Calculated properties

In the lab, CuLuS2 (Pnma) shows a volume of 20.06 Å³/atom (diffraction). Within PBEsol, CuLuS2 (space group P3m1, #156) is found to have a volume of 19 Å^3/atom.